First-principles data

Task: estimate the DFT-PBE result for Zn5S4Se (R3m).
Answer: hole effective mass (harmonic mean over directions) 0.387 m₀

Task: estimate the DFT-PBEsol result for tetragonal ordered Sn0.5Ge0.5 (I-4m2).
Answer: mixing energy relative to Ge and Sn in the Fd-3m structure 22.78 meV/atom

Task: estimate the DFT-HSE06 result for the (110) surface plane of zinc-blende AlP (F-43m) (3.8 Å film).
Answer: calculated direct band gap 3.254 eV
Measurements on bulk AlP (F-43m) find a smallest direct gap of 3.62 eV.

Task: estimate the DFT-r2SCAN result for a sheet of Sb3GaSe4Te2 (Cm) (2 layers) (remark: doubtful).
Answer: electron affinity 4.6 eV

Q: What does DFT-PBEsol give for As substituting for Si (next to 2 Co and 2 Ni) in Co3NiSi8 (P-1) (1 in 24)?
A: The a-axis length is 3.771 Å, the lattice parameter b is 6.540 Å, the unit-cell parameter c is 6.529 Å, the mean distance between the dopant and its 4 nearest neighbours is 2.319 Å and the relative change in volume per atom is 0.737 %.

Q: What does PET-OMAD-S (machine-learned potential) give for a neutral Pt vacancy in PtTe (R-3m) (28-atom cell, Pt-rich) (remark: doubtful: it includes the strain energy of another functional's geometry)?
A: The defect formation energy is 1.9 eV.

Q: What does optB88-vdW give for the (100) surface plane of tetragonal Pd2CaGe2 (I4/mmm) (8.7 Å film)?
A: The electronic density of states near the Fermi level (within about 0.2 eV) is 0.572 states/eV per atom.

Task: estimate the WC result for K2PtCl6-type TiRb2Cl6.
Answer: cell volume per atom 27 Å³ per atom
When it is measured, the volume is 27.13 Å³/atom (diffraction).

Q: What does DFT-PBE give for a neutral Si vacancy defect (site 1 of 7) in trigonal ordered Sn0.125Si0.875 (P3m1) (32-atom cell, Sn-rich) (remark: doubtful: it includes the strain energy of another functional's geometry)?
A: The defect formation energy is 3.2 eV.

Q: What does DFT (LDA) give for the (110) surface of Fe2CoCu (Pmmm) (4.0 Å film)?
A: The mean distance to the closest neighbouring atom is 2.331 Å, the distance between the top and bottom atomic planes of the slab is 2.425 Å and the smallest interatomic separation is 2.295 Å.

Q: What does DFT-PBE give for the (11-20) surface plane of trigonal ordered In0.5Al0.5N (P3m1) (8.3 Å film)?
A: The electron affinity is 4.2 eV.

Task: estimate the PBEsol0 result for C incorporated on the N sublattice (next to 2 Al) in monoclinic Al4ScYN6 (Cm) (8.33% C) (remark: doubtful).
Answer: calculated maximum gap around the Fermi energy 2.038 eV

Q: What does PBEsol+D3(BJ) give for a neutral Ga vacancy (6-fold site) in α-Ga4GeO8 (C2/m) (26-atom cell, from the pure elements) (remark: doubtful: it includes the strain energy of another functional's geometry)?
A: The defect formation energy is 10.4 eV.

Task: estimate the PET-OMat-S (machine-learned potential) result for a neutral Al vacancy defect (site 2 of 6) in orthorhombic Al12WNbTa2 (Pmmm) (32-atom cell, from the pure elements).
Answer: defect formation energy 1.7 eV

Q: What does DFT-PBE give for trigonal AlGaNAs (P3m1)?
A: The electronic density of states near the Fermi level (within about 0.2 eV) is 0.110 states/eV per atom.

Q: What does DFT-PBE give for a film, in (100) orientation, of GaMnNi2 (about 8 Å thick ({110} on the underlying tetragonal axes))?
A: The net magnetic moment μ is 1.0 μ_B/atom.